r²SCAN run on cubic Co₃Al (Fm3̄m) finished: average volume per atom = 11.3 Å³ per atom
r²SCAN, of the electrons alone run on BaMgGeO4 (I-4) finished: refractive index n = 1.707, refractive index anisotropy (Δn) = 0.005
r²SCAN run on tetragonal NdMn₂Si₂ (I4/mmm) finished: E_f = -0.62 eV/atom
r²SCAN run on tetragonal NaMn₂GaO₄ (I4̄) finished: maximum local magnetic moment = 3.94 μB, μ_0M_s = 0.00 T, energy gain of the FM state over the most stable alternative spin configuration = -140 meV per magnetic atom
r²SCAN run on cubic Co₂MnGe (Fm3̄m) finished: E_f = -0.27 eV/atom; vs observed: formation enthalpy -127 kJ/mol (give or take 0.031, at 298 K, by direct synthesis calorimetry)
r²SCAN+U run on tetragonal La₂NiO₄ (I4/mmm) finished: mass density = 7.04 g cm⁻³, energy above the convex hull of competing phases = 16 meV per atom; vs observed: La2NiO4 (Fmmm): density 7.02 g/cm³ (powder, 298 K, from literature cell parameters, X-ray density)
r²SCAN run on trigonal Mn₆NiZnSn (P3m1) finished: cohesive energy (E_coh) = 3.27 eV/atom, density of states at the Fermi level = 0.59 per eV per atom
r²SCAN run on NiMnN (P4/mmm) finished: maximum local magnetic moment = 3.07 μB, μ_0M_s = 0.00 T, magnitude of the spin polarization at the Fermi level = 0.0 %, energy gain of the FM state over the most stable alternative spin configuration = -88.1 meV per magnetic atom
r²SCAN run on CsCl-type HfRu finished: average volume per atom = 16.9 Å³ per atom; vs observed: volume 16.90 Å³/atom (diffraction)
r²SCAN run on tetragonal Fe₅Co₄Rh (P4/mmm) finished: net magnetic moment μ = 2.37 Bohr magnetons per atom
r²SCAN run on trigonal LaMnFeO₆ (P312) finished: average volume per atom = 12.1 Å³ per atom
r²SCAN run on KCo2Se2 (I4/mmm) (remark: the magnetic order is undecided) finished: maximum local magnetic moment = 2.22 μB, μ_0M_s = 0.00 T, magnitude of the spin polarization at the Fermi level = 0.0 %, energy gain of the FM state over the most stable alternative spin configuration = -2 meV per magnetic atom; vs observed: ordered moment 0.72 μB (single crystal, for Co, SQUID-VSM magnetisation)
r²SCAN run on infinite-layer SrCuO₂ finished: mass density = 5.78 g cm⁻³, energy above the convex hull of competing phases = 9 meV per atom, cohesive energy (E_coh) = 4.77 eV/atom, density of states at the Fermi level = 0.05 per eV per atom; vs observed: SrCuO2 (Cmcm): density 5.32 g/cm³ (single crystal, X-ray density)
r²SCAN run on tetragonal Ba₂YMn₃O₈ (P4/mmm) finished: average volume per atom = 12.6 Å³ per atom
r²SCAN run on BaCaSiO4 (I-4) finished: average volume per atom = 16.8 Å³ per atom; vs observed: BaCaSiO4 (P63mc): volume 13.17 Å³/atom (diffraction)
r²SCAN run on monoclinic MnFe₄Co₅ (C2/m) finished: net magnetic moment μ = 2.38 Bohr magnetons per atom